Calculated properties

PW91 predicts that YAlO3 (Imma) (remark: doubtful: it includes the strain energy of another functional's geometry) has a relative energy E_rel (reference: Pm-3m structure) of -106.1 meV/atom.

CHGNet 0.3.0 (machine-learned potential) gives rhombohedral NdOF a volume of 15.2 A^3/atom. Experimentally, NdOF (R-3m) has a volume of 14.74 Å³/atom (diffraction).

PBEsol predicts that a 2D sheet of WSSe (in-plane uniaxial ε = +1%, ⊥ shortest lattice translation) has a cell parameter a of 3.203 Å, a b-axis lattice constant of 5.606 Å, a mean nearest-neighbour distance of 2.442 Å, an out-of-plane distance between the outermost atoms of 3.372 Å, a shortest Se–neighbor distance in the first coordination shell of 2.522 Å and a longest Se–X distance (X = first-shell neighbor) of 2.536 Å.

PBEsol gives Sc3BAlN5 (Cm) a lowest ω_opt(Γ) (< 0 if imaginary) of 160.8 cm-1.

PBE gives GeZrTa2O8 (P-4m2) (using the HfZrTa2O8 cell parameters) a mean nearest-neighbour distance of 2.096 Å and a mean distance between the germanium site and the 4 closest atoms of 2.215 Å.

LDA predicts that MoNbTe4 (P-6m2) has a density of states within about 0.2 eV of the Fermi energy of 0.563 states/eV per atom.

SevenNet-0 (machine-learned potential) gives purple gold (AuAl2) (using the AuGa2 cell parameters) a longitudinal wave velocity of the polycrystalline aggregate of 3.542 km s⁻¹, a transverse sound velocity vt of the polycrystalline aggregate of 1.414 km s⁻¹ and a Debye temperature derived from elastic moduli of 175.8 K. When unstrained AuAl2 (Fm-3m) is measured, the Debye temperature is 192 K (from 197Au recoil-free fraction, Mössbauer recoil-free fraction).

LDA gives ordered Ga0.2Al0.8N (R3m) a calculated Eg (direct) of 3.459 eV.

r2SCAN gives Cd2HgTe3 (I-4m2) (-1.6% biaxial strain in the (001) plane) a volume of 35.0 A^3/atom.

r2SCAN gives C40 WSi2 a volume of 13.4 A^3/atom. Measurements on WSi2 (I4/mmm) find a volume of 13.48 Å³/atom (diffraction).

r2SCAN+D3(BJ) gives Bi5Sb3Se12 (Pm) a shortest Se–neighbor distance in the first coordination shell of 2.611 Å and a longest Se–X distance (X = first-shell neighbor) of 3.200 Å.

SevenNet-0 (machine-learned potential) predicts that cubic CaRuO3 has a formation energy per atom of -1.68 eV atom⁻¹.

MACE-MPA-0+D3(BJ) (machine-learned potential) gives CsBaClBr2 (P4/mmm) a Voigt–Reuss–Hill shear modulus of 6.81 GPa, a Hill Young's modulus EH of 17.90 GPa, a C11 of 41.86 GPa, a C12 of 2.08 GPa, a C13 of 2.29 GPa and a C33 of 47.34 GPa.

r2SCAN gives ThPt2Si2 (P4/nmm) (under biaxial strain of -3% in the (001) plane) a cell parameter a of 4.148 Å, a c-axis length of 10.19 Å, a mass density of 12.86 g/cm^3, a mean nearest-neighbour distance of 2.592 Å, a shortest Th–neighbor distance in the first coordination shell of 3.156 Å and a longest Th–X distance (X = first-shell neighbor) of 3.896 Å. In experiments on unstrained ThPt2Si2 (P4/nmm), a = 4.255, c = 9.784 Å (diffraction).

PBE gives a sheet of MoTe2 a mean 2D Young's modulus of 78.35 N/m.

PBEsol gives AgCu2Sn (P-6m2) a density of states within about 0.2 eV of the Fermi energy of 0.351 states/eV per atom, an average vF of 8.756 10⁵ m/s, a free-carrier plasma energy averaged over all directions of 7.809 eV, a free-carrier plasma energy in the ab plane of 7.914 eV, a c-axis Drude plasma frequency of 7.596 eV and a ⟨ρλ⟩ (orientational average) of 8.807 10⁻¹⁶ Ω m².